Within LDA, Ga$_2$AlAs$_3$ (C2) is found to have a bulk modulus B$_0$ of 75 GPa.

Co$_2$Ni$_7$PtPd$_2$ (I4mm) was studied in PET-OMat-S (machine-learned potential), where its bulk modulus B$_0$ equals 191 GPa.

cubic potassium tantalum oxide was studied in LDA, where its bulk modulus B$_0$ equals 222 GPa. Experiment gives it a bulk modulus of 235 GPa (cubic perovskite, adiabatic).

SrCa$_2$LaIr (P4/mmm) was studied in PBEsol, where its bulk modulus B$_0$ equals 37 GPa.

Within PBEsol, Cu8Li5Zn (C2/m) is found to have a bulk modulus B$_0$ of 84 GPa.

Within PBEsol, Ca$_5$ZnO$_6$ (C2/m) is found to have a bulk modulus B$_0$ of 122 GPa.

CaYAsS (R3m) was studied in PBEsol, where its bulk modulus B$_0$ equals 67 GPa.

La2FeCoCGe2 (Cm) was studied in PBEsol, where its bulk modulus B$_0$ equals 99 GPa.

W$_4$CoCuAl$_{10}$ (P4/mmm) was studied in PET-OMat-S (machine-learned potential), where its bulk modulus B$_0$ equals 150 GPa.

Within PET-OMAD-S (machine-learned potential), ordered Cu$_2$SiTe$_{1.5}$Se$_{1.5}$ (P1) is found to have a bulk modulus B$_0$ of 64 GPa.

FePt2Au (R-3m) was studied in PET-OMat-S (machine-learned potential), where its bulk modulus B$_0$ equals 176 GPa.

ordered ZnS$_{0.625}$Te$_{0.375}$ (Cm) was studied in PBEsol, where its bulk modulus B$_0$ equals 64 GPa.

MnPtRhPd6 (Cm) was studied in MACE-MPA-0 (machine-learned potential) (remark: not the ground state), where its bulk modulus B$_0$ equals 166 GPa.

VSnS$_4$ (P2$_1$/c) was studied in PET-OMat-S (machine-learned potential), where its bulk modulus B$_0$ equals 58 GPa.

rock-salt ZnO (Fm-3m) was studied in vdW-DF-C09 (remark: doubtful: the differences between the cells may be largely numerical noise or rounding), where its bulk modulus B$_0$ equals 164 GPa. As measured, ZnO (Fm-3m) has a bulk modulus of 202.5 GPa (powder, 300 K, high-pressure X-ray diffraction).

CaMg$_2$Y$_3$ (P4/mmm) was studied in PET-OMAD-S (machine-learned potential), where its bulk modulus B$_0$ equals 32 GPa.